Task: estimate the HSE06 result for B2 strontium telluride.
Answer: volume 34 Å³/atom

Task: estimate the r2SCAN result for AsBiCa2Mg [Cmc21].
Answer: volume 28 Å³/atom

Q: What does r²SCAN+SOC give for AuLaSe2 [Pnnm] ((010) plane strained biaxially by -4.5%)?
A: The volume is 28 Å³/atom.

Q: What does r2SCAN give for Nb3PtTa [Cmmm]?
A: The volume is 17 Å³/atom.

Task: estimate the HSE12s result for Pd2V [Immm] ([001] axis strained uniaxially by -1.6%).
Answer: volume 14 Å³/atom
Measurements on unstrained Pd2V (Immm) find a volume of 14.18 Å³/atom (diffraction).

Task: estimate the optB88-vdW result for HfSeTe3Zr [Cm].
Answer: volume 31 Å³/atom

Task: estimate the r2SCAN result for F6NiSn [R-3] (under 2.5 GPa pressure).
Answer: volume 12 Å³/atom
As measured, F6NiSn (R-3) at ambient pressure has a volume of 13.18 Å³/atom (diffraction).

Q: What does WC give for Hg4STe3 [P-43m]?
A: The volume is 31 Å³/atom.

Task: estimate the rigid-ion Morse (force field) result for zinc oxide (ZnO) ((10-10) plane strained biaxially by -1.2%).
Answer: volume 12 Å³/atom
As measured, unstrained ZnO (P63mc) has a volume of 11.90 Å³/atom (298 K, diffraction).

Q: What does MS-PBEl give for V8Pd [I4/mmm] (at 4.5 GPa)?
A: The volume is 13 Å³/atom.

Task: estimate the r2SCAN result for LaSc3S4 [Pm-3m] (-1.5% biaxial strain in the (001) plane).
Answer: volume 20 Å³/atom

Task: estimate the SevenNet-l3i5 (machine-learned potential) result for mercuric fluoride (HgF2) [Fm-3m].
Answer: volume 15 Å³/atom
In experiments on it, the volume is 14.17 Å³/atom (diffraction).

Q: What does MACE-MPA-0 (machine-learned potential) give for BeCdO2 [I-42d] (+1% uniaxial strain along [100])?
A: The volume is 11 Å³/atom.

Q: What does r2SCAN give for Al3PSb2 [Imm2]?
A: The volume is 26 Å³/atom.

Task: estimate the LDA result for MgScSn2 [P4/mmm].
Answer: volume 21 Å³/atom

Task: estimate the SCAN+rVV10 result for RbIrF6 [R-3m] (remark: doubtful).
Answer: volume 15 Å³/atom